DFT results

DFT-PBEsol run on SrAuBi [P-6m2], (11-20) surface, 7.2 Å film finished: specific surface energy = 0.64 J m-2
DFT-PBEsol run on Rb, (001) film, about 11 Å thick, with In for the outermost Rb (remark: doubtful) finished: D(E) averaged from about 0.2 eV below to about 0.2 eV above E_F = 1.020 states/eV per atom
TASK run on monoclinic WO3 [P2_1/c], Zr replacing W (ZrW) (site 2 of 2), 1 in 8 finished: total magnetization of the cell = 2 μB, maximum site-projected spin moment = 0.266 μB
DFT-r2SCAN run on TaNiCu [P-6m2], (11-20) surface, 4.1 Å film finished: average nearest-neighbor distance ⟨d_NN⟩ = 2.571 Å, distance between the top and bottom atomic planes of the slab = 2.850 Å, closest atom–atom distance = 2.540 Å
DFT-PBEsol run on Mn3Si4 [I4/mmm], Zn replacing Si (ZnSi) (next to 8 Mn and 6 Si), 1 in 20 finished: D(E) averaged from about 0.4 eV below to about 0.4 eV above E_F = 0.598 states/eV per atom, degree of spin polarisation around E_F = -30.10 %, total magnetization of the cell = 5.365 μB, maximum site-projected spin moment = 0.925 μB
DFT-HSE06 run on TaWMo14 [P4/mmm] finished: D(E) averaged from about 0.4 eV below to about 0.4 eV above E_F = 0.413 states/eV per atom
DFT-PBEsol run on PdTl2F5 [P4/mmm], neutral F vacancy (VF) (1-fold site), 32-atom cell finished: D(E) averaged from about 0.4 eV below to about 0.4 eV above E_F = 0.185 states/eV per atom
SCAN+rVV10 run on Ta2RuNiSi2 (11-20) surface [R3m], 8.1 Å film (remark: doubtful: it includes the strain energy of another functional's geometry) finished: specific surface energy = 2.84 J m-2
DFT-PBEsol run on AcOBr [P4/nmm] finished: cell volume per atom = 22.5 A^3/atom [measured: volume 22.62 Å³/atom (diffraction)]
DFT-r2SCAN run on Mn6CN2 [P-31m] (remark: doubtful) finished: G_Hill = 103.2 GPa, Young's modulus E in the Hill approximation = 259.2 GPa, second-order elastic constant C11 = 298.7 GPa, second-order elastic constant C12 = 117.3 GPa, second-order elastic constant C13 = 103.4 GPa, second-order elastic constant C33 = 343.2 GPa
DFT-r2SCAN run on geikielite (MgTiO3) [R-3], Lu replacing Ti (LuTi), 1 in 8 finished: calculated maximum bandgap in the neighbourhood of the Fermi energy = 3.680 eV, calculated HOMO-LUMO gap = 0.000 eV [measured: undoped MgTiO3 (R-3): band gap 3.7 eV (298 K)]
DFT (LDA) run on NbPtCuNi3 [R3m] (remark: doubtful: the average over energy may be far from the value at the Fermi level itself, and can even change the other way) finished: D(E) averaged from about 0.4 eV below to about 0.4 eV above E_F = 0.701 states/eV per atom